Calculated properties

r²SCAN run on monoclinic V₄TaS₈ (space group Cm) finished: maximum local moment m_max = 2.00 Bohr magnetons, net magnetization = 0.00 T, E(lowest non-FM order) − E(FM) = -48 meV per magnetic atom
r²SCAN run on monoclinic CoMnGe₂ (space group P2₁) finished: maximum local moment m_max = 2.74 Bohr magnetons, net magnetization = 0.00 T, absolute DOS spin polarization at EF = 0.00 %, E(lowest non-FM order) − E(FM) = -17 meV per magnetic atom
r²SCAN run on Cs4Mn15S21 (space group C2/m) finished: maximum local moment m_max = 4.09 Bohr magnetons, net magnetization = 0.00 T, absolute DOS spin polarization at EF = 0.00 %, E(lowest non-FM order) − E(FM) = -19 meV per magnetic atom
r2SCAN+U run on orthorhombic TiCs₂Cl₄ (space group Pnma) (remark: the magnetic order is undecided) finished: maximum local moment m_max = 1.51 Bohr magnetons, net magnetization = 0.09 T, E(lowest non-FM order) − E(FM) = 0.0 meV per magnetic atom
r²SCAN run on monoclinic SnCr₂F₈ (space group P2/c) finished: maximum local moment m_max = 2.39 Bohr magnetons, net magnetization = 0.00 T, E(lowest non-FM order) − E(FM) = -4 meV per magnetic atom
HSEsol run on monoclinic Ta₁₇TiMnLi₁₇O₃₆ (space group Cm) (remark: the magnetic order is undecided) finished: maximum local moment m_max = 4.11 Bohr magnetons, net magnetization = 0.09 T
r²SCAN run on triclinic Fe₅Mn₃VMg₆H₃₀ (space group P1) finished: maximum local moment m_max = 3.87 Bohr magnetons, E(lowest non-FM order) − E(FM) = -79 meV per magnetic atom
r²SCAN run on trigonal Au₂Ti₂N (space group P3̄m1) (remark: the magnetic order is undecided) finished: maximum local moment m_max = 0.06 Bohr magnetons, net magnetization = 0.04 T, absolute DOS spin polarization at EF = 7 %, E(lowest non-FM order) − E(FM) = 0.0 meV per magnetic atom
r2SCAN+U+rVV10 run on trigonal Co₂TiO₆Te (space group P3̄) finished: maximum local moment m_max = 2.62 Bohr magnetons, net magnetization = 0.00 T, E(lowest non-FM order) − E(FM) = -3 meV per magnetic atom
r²SCAN run on monoclinic NiMgGe₂O₆ (space group C2/c) finished: maximum local moment m_max = 1.66 Bohr magnetons, net magnetization = 0.00 T, E(lowest non-FM order) − E(FM) = -4 meV per magnetic atom
HSE06 run on cubic Ti₄Fe₃CaO₁₂ (space group Im3̄) (remark: the magnetic order is undecided) finished: maximum local moment m_max = 3.43 Bohr magnetons, net magnetization = 0.00 T, E(lowest non-FM order) − E(FM) = 0.0 meV per magnetic atom [measured: ordered moment = 3.78 μB (for Fe, 1.5 K, neutron powder diffraction)]
r²SCAN run on tetragonal TiGdNaO₄ (space group P4̄2₁m) finished: maximum local moment m_max = 6.83 Bohr magnetons, net magnetization = 0.00 T, E(lowest non-FM order) − E(FM) = -2.4 meV per magnetic atom
r²SCAN run on trigonal W₃MnMgN₅ (space group P3m1) finished: maximum local moment m_max = 3.86 Bohr magnetons, net magnetization = 0.00 T, absolute DOS spin polarization at EF = 0.00 %, E(lowest non-FM order) − E(FM) = -197 meV per magnetic atom
r²SCAN run on cubic GaFeIr₂ (space group Fm3̄m) finished: maximum local moment m_max = 3.40 Bohr magnetons, net magnetization = 0.97 T, absolute DOS spin polarization at EF = 69 %, E(lowest non-FM order) − E(FM) = 96 meV per magnetic atom
r2SCAN+U run on α-NiMoO4 (space group C2/m) (remark: the magnetic order is undecided) finished: maximum local moment m_max = 1.69 Bohr magnetons, net magnetization = 0.32 T, E(lowest non-FM order) − E(FM) = 0.0 meV per magnetic atom [measured: ordered moment = 1.62 μB (for Ni, 1.5 K, neutron powder diffraction)]
r²SCAN run on tetragonal Co₉LaGe₄ (space group I4/mcm) finished: maximum local moment m_max = 1.86 Bohr magnetons, net magnetization = 0.83 T, absolute DOS spin polarization at EF = 23 %, E(lowest non-FM order) − E(FM) = 4 meV per magnetic atom
r²SCAN run on monoclinic Ta₇Sn₃O₂₀ (space group Cc) (remark: the magnetic order is undecided) finished: maximum local moment m_max = 0.19 Bohr magnetons, net magnetization = 0.03 T, absolute DOS spin polarization at EF = 49 %
r²SCAN run on monoclinic NiCuLa₂O₆ (space group C2/m) finished: maximum local moment m_max = 0.71 Bohr magnetons, net magnetization = 0.10 T, absolute DOS spin polarization at EF = 100 %, E(lowest non-FM order) − E(FM) = -113 meV per magnetic atom
r²SCAN run on YCo (space group Pnma) finished: maximum local moment m_max = 1.48 Bohr magnetons, net magnetization = 0.00 T, absolute DOS spin polarization at EF = 0.00 %, E(lowest non-FM order) − E(FM) = -32 meV per magnetic atom [measured: YCo (amorphous): saturation moment per atom = 0.3 μB (film, 4.2 K)]
r2SCAN+U+rVV10 run on Ti4F15 (space group P21) (remark: the magnetic order is undecided) finished: maximum local moment m_max = 0.69 Bohr magnetons, net magnetization = 0.04 T, E(lowest non-FM order) − E(FM) = 0.0 meV per magnetic atom
HSE06 run on triclinic Cu₂B₂O₅ (space group P1̄) finished: maximum local moment m_max = 0.78 Bohr magnetons, net magnetization = 0.00 T, E(lowest non-FM order) − E(FM) = -3 meV per magnetic atom
r2SCAN+U run on K2CuCrF6 (space group Fm-3m) finished: maximum local moment m_max = 2.51 Bohr magnetons, net magnetization = 0.00 T, E(lowest non-FM order) − E(FM) = -1 meV per magnetic atom
r2SCAN+U+rVV10 run on triclinic TiGe₆NbMoF₂₄ (space group P1̄) (remark: the magnetic order is undecided) finished: maximum local moment m_max = 1.75 Bohr magnetons, net magnetization = 0.07 T, E(lowest non-FM order) − E(FM) = 0.0 meV per magnetic atom
r²SCAN run on hexagonal GaCo₃Sc₂ (space group P6₃/mmc) finished: maximum local moment m_max = 1.67 Bohr magnetons, net magnetization = 0.50 T, absolute DOS spin polarization at EF = 61 %, E(lowest non-FM order) − E(FM) = 8 meV per magnetic atom
r2SCAN+U run on cubic V₂Ni₃O₈ (space group P4₃32) (remark: the magnetic order is undecided) finished: maximum local moment m_max = 1.68 Bohr magnetons, net magnetization = 0.50 T, E(lowest non-FM order) − E(FM) = 0.0 meV per magnetic atom [measured: V2Ni3O8 (Cmce): ordered moment = 2.4 μB (single crystal, for Ni, 0.1 K, single-crystal neutron diffraction)]
r²SCAN run on orthorhombic Gd₂RbCsO₄ (space group Pmmn) finished: maximum local moment m_max = 6.86 Bohr magnetons, net magnetization = 0.00 T, E(lowest non-FM order) − E(FM) = -4 meV per magnetic atom
r2SCAN+rVV10 run on KSr2Ta4Ru8Sn4 (space group P4/mmm) finished: maximum local moment m_max = 0.08 Bohr magnetons, net magnetization = 0.02 T, absolute DOS spin polarization at EF = 51 %
r²SCAN run on tetragonal PdNi₃ (space group P4/mmm) finished: maximum local moment m_max = 0.86 Bohr magnetons, net magnetization = 0.64 T, absolute DOS spin polarization at EF = 75 %, E(lowest non-FM order) − E(FM) = 18 meV per magnetic atom [measured: Ni0.75Pd0.25 (alloy, Fm-3m): saturation moment per atom = 0.59 μB]
r²SCAN run on rhombohedral AlAuFe₈ (space group R3m) finished: maximum local moment m_max = 2.92 Bohr magnetons, net magnetization = 1.98 T, absolute DOS spin polarization at EF = 37 %, E(lowest non-FM order) − E(FM) = 19 meV per magnetic atom
r2SCAN+U run on orthorhombic FeNdO₃ (space group Pnma) (remark: 4f moments left out) finished: maximum local moment m_max = 3.93 Bohr magnetons, net magnetization = 0.00 T, E(lowest non-FM order) − E(FM) = -228 meV per magnetic atom [measured: ordered moment = 4.57 μB (orthorhombic perovskite, powder, for Fe, neutron diffraction), saturation magnetisation = 0.0062 T (orthoferrite, weak net moment)]
r²SCAN run on Gd2MgHfO6 (space group P21/c) finished: maximum local moment m_max = 6.85 Bohr magnetons, net magnetization = 0.00 T, E(lowest non-FM order) − E(FM) = -2 meV per magnetic atom
HSE06 run on orthorhombic MoCa₂O₄ (space group Pbam) (remark: the magnetic order is undecided) finished: maximum local moment m_max = 1.08 Bohr magnetons, net magnetization = 0.26 T, E(lowest non-FM order) − E(FM) = 1 meV per magnetic atom